We ran HSE06+D3(BJ) on HgInBr4 (P-1) (on the lattice of HgGaBr4) and found that its calculated Eg^dir is 3.429 eV and its directionally averaged hole effective mass (harmonic mean) is 1.058 mₑ. When C8H10 (Pbca) (-1.5% biaxial strain in the (100) plane) is calculated with r²SCAN+D3(BJ), the calculated Eg^dir is 6.049 eV. We ran evGW0@r²SCAN on Ba4Sr3MgGe4 (Pm) and found that its calculated Eg^dir is 0.247 eV. We ran DFT-HSE06 on Cs4Au2SbP (Amm2) and found that its calculated Eg^dir is 1.682 eV and its directionally averaged hole effective mass (harmonic mean) is 1.012 mₑ. When SbAs3Te6 (P21/m) (+2.4% biaxial strain in the (001) plane) is calculated with DFT-HSE06, the calculated Eg^dir is 0.778 eV, the strain energy is 4.451 meV per atom and the average in-plane stress (tensile positive) is 0.911 GPa. When Na2HgBr4 (Cmmm) is calculated with HSEsol, the calculated Eg^dir is 2.896 eV. When CdZnSSe (P63mc) ((10-10) biaxial strain, ε = +1%) is calculated with r²SCAN0, the calculated Eg^dir is 3.062 eV. As measured, Cd0.5Zn0.5S0.5Se0.5 (wurtzite, P63mc) has a band gap of 2.45 eV (film, 300 K, optical transmission). When C32H34N2O2S2 (P-1) (at 3 GPa) is calculated with HSE06+D3(BJ) (remark: doubtful: the cell isn't fully relaxed), the calculated Eg^dir is 1.615 eV and the directionally averaged hole effective mass (harmonic mean) is 7.486 mₑ. We ran revPBE0 on RbSc5Te4Se4 (Cm) and found that its calculated Eg^dir is 2.192 eV. We ran M06-SX on Pb6S5Se (C2/m) and found that its calculated Eg^dir is 0.929 eV. We ran LDA (VWN) on As2O3 (R3m) (uniaxially strained by -3% along [1-100]) and found that its calculated Eg^dir is 3.334 eV. Experiment gives unstrained As2O3 (monoclinic, P21/c) a band gap of 4.0 eV. We ran HSEsol on PbB2HfO6 (R-3) and found that its calculated Eg^dir is 5.648 eV and its directionally averaged hole effective mass (harmonic mean) is 1.462 mₑ. When SrMoS4 (I41/amd) is calculated with DFT-HSE06, the calculated Eg^dir is 1.883 eV and the directionally averaged hole effective mass (harmonic mean) is 1.905 mₑ. We ran DFT (LDA) on C8H9NO (P-1) and found that its calculated Eg^dir is 3.325 eV. We ran DFT-PBEsol on C6H18F2N2Pd (C2/m) and found that its calculated Eg^dir is 2.177 eV. When TeSe2 (P41212) is calculated with DFT-PBEsol, the calculated Eg^dir is 0.679 eV. We ran DFT-r2SCAN on Rb2MgCdF6 (Fm-3m) (+2% biaxial strain in the (001) plane) and found that its calculated Eg^dir is 5.837 eV. When C8H8ClNO6 (P-1) (at 2 GPa) is calculated with HSEsol, the calculated Eg^dir is 3.908 eV. When chalcopyrite CuAlS2 (I-42d) is calculated with DD-PBE0, the calculated Eg^dir is 3.029 eV and the median optical excitation energy is 7.689 eV. When CuAlS2 (I-42d) is measured, the band gap is 3.49 eV (chalcopyrite, direct). We ran DFT-HSE06 on CsAgO2 (Pmmm) and found that its calculated Eg^dir is 2.647 eV. When Hf2Ti2SnS10 (C2/m) (+2.4% biaxial strain in the (100) plane, other dimensions held) is calculated with HSE06+D3(BJ), the calculated Eg^dir is 1.553 eV. When MgCdS2 (P3m1) (+2% biaxial strain in the (10-10) plane, other dimensions held) is calculated with DFT (LDA), the calculated Eg^dir is 1.701 eV. We ran M06 on Ga2SeTe2 (Imm2) (uniaxially strained by +2.25% along [100]) and found that its calculated Eg^dir is 2.433 eV. In the lab, unstrained Ga2SeTe2 (defect zincblende, vacancies without long-range order, F-43m) shows a band gap of 1.27 eV (optical transmission and reflectance). When CsKOsO4 (I-4) is calculated with SOGGA11-X, the calculated Eg^dir is 4.663 eV.